When Na4Cd4AsP3 (P-43m) is calculated with LC-ωPBE, the theoretical VBM–CBM gap is 5.17 eV.
When a V_Se^0 center in rhombohedral CrCsSe2 (No. 166) (52-atom simulation cell) is calculated with RS-DDH (remark: doubtful), the theoretical largest eigenvalue gap in the neighborhood of the Fermi level is 0.498 eV.
We ran HSE06 hybrid DFT on a (100) thin film of BiPd2Ca2 (~8 Å thick, indexed on the ordered crystal's axes, outermost Ca replaced by Ba) and found that its theoretical VBM–CBM gap is 0.00 eV.
We ran r2SCAN+D4 on the (11-20) surface of SrCuO6I (P312) (7.7 Å film) and found that its work function Φ is 6.06 eV.
When the (1 0 0) surface of orthorhombic Al5NiPtBa (No. 44) (film 8.2 angstroms in thickness) is calculated with WC (remark: doubtful: it includes the strain energy of another functional's geometry), the surface energy γ is 1.41 J/m^2.
When Na3AuIn2 (Fd-3m) is calculated with GAM, the density of states within about 0.4 eV of the Fermi energy is 0.379 states/eV per atom.
When a freestanding sheet of monoclinic BiSeI (bismuth selenoiodide) (No. 11) (1 monolayer) is calculated with rVV10, the VBM depth below vacuum is 6.19 eV. In experiments on BiSeI (Pnma), the ionisation energy is 6.3 eV (approximate, BiOI contamination on sample surface).
We ran DFT (PBEsol) on a Cd_Sn center in kesterite-type CZTSe (1/4 substitution) and found that its theoretical largest eigenvalue gap in the neighborhood of the Fermi level is 0.284 eV and its theoretical occupied-unoccupied gap is 0.000 eV. When undoped Cu2ZnSnSe4 (tetragonal (kesterite or stannite), I-4) is measured, the band gap is 0.95 eV (300 K, spectroscopic ellipsometry).
We ran HSE12s on tetragonal Ga2AuRh4Fe (No. 123) (remark: doubtful: it relaxed to a cell whose proportions differ from the given one's by over 8%) and found that its density of states within about 0.4 eV of the Fermi energy is 0.272 states/eV per atom, its spin polarisation in the vicinity of the Fermi level is -34.53 % and its highest spin moment of any atom is 3.847 μ_B.
We ran DFT (PBEsol) on the (0 1 0) surface of orthorhombic Al2GaB2N5 (No. 44) (film 21.4 angstroms in thickness) and found that its electron affinity (EA) is 2.16 eV.
We ran r2SCAN meta-GGA on a Nb_Hf center in tetragonal Al3Co4Hf (No. 123) (1/4 substitution) and found that its density of states within about 0.4 eV of the Fermi energy is 0.401 states/eV per atom, its spin polarisation in the vicinity of the Fermi level is 48.41 %, its total magnetic moment per cell is 6.576 μ_B and its highest spin moment of any atom is 0.620 μ_B.
When a V_Se^0 center in rhombohedral Y4TeSe2 (No. 166) (vs. pure elements, 28 atoms/cell) is calculated with HSE06 hybrid DFT (remark: doubtful: it includes the strain energy of another functional's geometry), the E_f is 4.45 eV.